{"formula": "Bi3Cu2Ag4Au3", "sg": "#156", "xc": "PET-MAD-S 1.6 (machine-learned potential)", "E_form [eV/atom]": 0.25}
{"formula": "Zn4S2SeTe", "sg": "P3m1", "xc": "GGA-PBEsol", "average volume per atom [Å3/atom]": 22.0}
{"formula": "BaYCu2Ga2", "sg": "P-3m1", "case": "+1.2% uniaxial strain along [1-100]", "xc": "GGA-PBEsol", "DOS within ~0.2 eV of EF [states/eV per atom]": 0.705, "energy difference ΔE with respect to the unstrained lattice [meV atom⁻¹]": 0.573, "stress along the uniaxial loading direction (positive for tension) [GPa]": 0.833}
{"formula": "Zn3Cd3SeTe5", "sg": "#156", "xc": "DFT-LDA", "calculated minimum direct band gap [eV]": 0.311}
{"formula": "InPbTe2", "sg": "P4/mmm", "case": "on the lattice of InGeTe2", "xc": "mBEEF", "DOS within ~0.2 eV of EF [states/eV per atom]": 0.356, "average vF [10⁵ m/s]": 6.791}
{"formula": "CuAgBiF8", "sg": "Cm", "case": "-2.25% uniaxial strain along [100], other dimensions held", "xc": "HSE", "maximum atom-resolved spin moment [Bohr magnetons]": 0.810}
{"formula": "Cu2NiTi", "sg": "#216", "xc": "r²SCAN", "E_form [eV/atom]": -0.15}
{"formula": "t-Se", "xc": "GGA-PBEsol", "calculated density [g cm⁻³]": 5.438, "average nearest-neighbor distance [Å]": 2.437, "unit-cell parameter a [Å]": 4.039, "lattice parameter c [Å]": 5.121, "mean distance between the selenium site and the 6 closest atoms [Å]": 2.929, "experimental value": "density 4810 kg/m³ (grey), a = 4.364, c = 4.959 Å (trigonal A8, 298 K)"}
{"formula": "Zr7Mg", "sg": "#71", "xc": "MACE-MPA-0 (machine-learned potential)", "frequency of the lowest Γ-point optical mode (negative values denote imaginary frequencies) [1/cm]": 41.32}
{"formula": "beta1-AlCu3", "sg": "#225", "case": "+0.75% (110) biaxial strain", "xc": "SevenNet-0 (machine-learned potential)", "energy difference ΔE with respect to the unstrained lattice [meV atom⁻¹]": 0.741, "avg. in-plane stress (+ = tension) [GPa]": 1.263}
{"formula": "C10F8", "sg": "#14", "case": "at 1 gigapascals", "xc": "r²SCAN+D3(BJ)", "average volume per atom [Å3/atom]": 11.2, "experimental value": "C10F8 (P21/c) at ambient pressure: volume 11.76 Å³/atom (100 K, diffraction)"}
{"formula": "AlWV", "sg": "#156", "xc": "GGA-PBEsol", "E_form [eV/atom]": -0.12}
{"formula": "In2YRbBr6", "sg": "#146", "xc": "HSE", "E_form [eV/atom]": -1.58}
{"formula": "C12H8AgN5O3", "sg": "C2", "xc": "HSE06+D3(BJ)", "calculated energy band gap [eV]": 3.16}
{"formula": "Al3Rh4Sc", "sg": "#166", "case": "cell parameters taken from ScRh4Ga3", "xc": "GGA-PBEsol", "DOS within ~0.2 eV of EF [states/eV per atom]": 0.268, "polycrystalline shear modulus in the Voigt-Reuss-Hill approximation [GPa]": 94.65, "Young's modulus E in the Hill approximation [GPa]": 243.1, "c11 [GPa]": 313.2, "c12 [GPa]": 122.9, "c13 [GPa]": 122.1}
{"formula": "Au3Pt4Mn2Fe3", "sg": "#10", "case": "cell parameters taken from Fe3Mn2Pt4Ni3", "xc": "GGA-PBEsol", "calculated energy band gap [eV]": 0.00}